Simulation summary

r2SCAN run on Li2O2 in Immm finished: theoretical band gap = 2.50 eV [experiment: Li2O2 (P63/mmc): optical gap 3.0 eV (powder, 295 K, UV/Vis diffuse reflectance)]
HSE06 run on monoclinic CrYTlCl₆ in C2, #5 finished: theoretical band gap = 3.29 eV
HSE06 run on cubic ordered Cd₀.₂₅Zn₀.₇₅Te in P-43m, #215 finished: theoretical band gap = 2.04 eV
HSE06 run on triclinic MnYBaS₄ in P-1, #2 finished: theoretical band gap = 1.19 eV
r2SCAN+rVV10 run on rhombohedral BiK₂RbI₆ in R3, #146 finished: theoretical band gap = 3.36 eV
r2SCAN run on SrBe(OH)4 in I41/acd finished: theoretical band gap = 5.00 eV
HSE06 run on monoclinic Ta₆O₁₃ in C2/m, #12 finished: theoretical band gap = 0.00 eV
HSE06 run on triclinic C₂₆H₂₄N₂NiO₂S₄ in P-1, #2 finished: theoretical band gap = 3.37 eV
HSE06 run on Ca3InAs3 in Pnma finished: theoretical band gap = 1.36 eV
HSE06 run on Mg3Si2O5(OH)4 in P31m finished: theoretical band gap = 6.28 eV
HSE06 run on monoclinic Cr₅FrS₈ in C2/m, #12 finished: theoretical band gap = 2.08 eV
r2SCAN run on cubic NiCoSc₂ in Fm-3m, #225 finished: theoretical band gap = 0.00 eV
HSE06 run on rhombohedral CrRbTe₂ in R3m, #160 finished: theoretical band gap = 0.79 eV
GW (G0W0 from r2SCAN) run on tetragonal Zn₃Sr₂As₂O₂ in I4/mmm, #139 finished: theoretical band gap = 1.71 eV
HSE06 run on monoclinic Ir₂RhCo in C2/m, #12 finished: theoretical band gap = 0.00 eV
r2SCAN run on orthorhombic Er₅Si₄ (remark: 4f levels left out) finished: theoretical band gap = 0.00 eV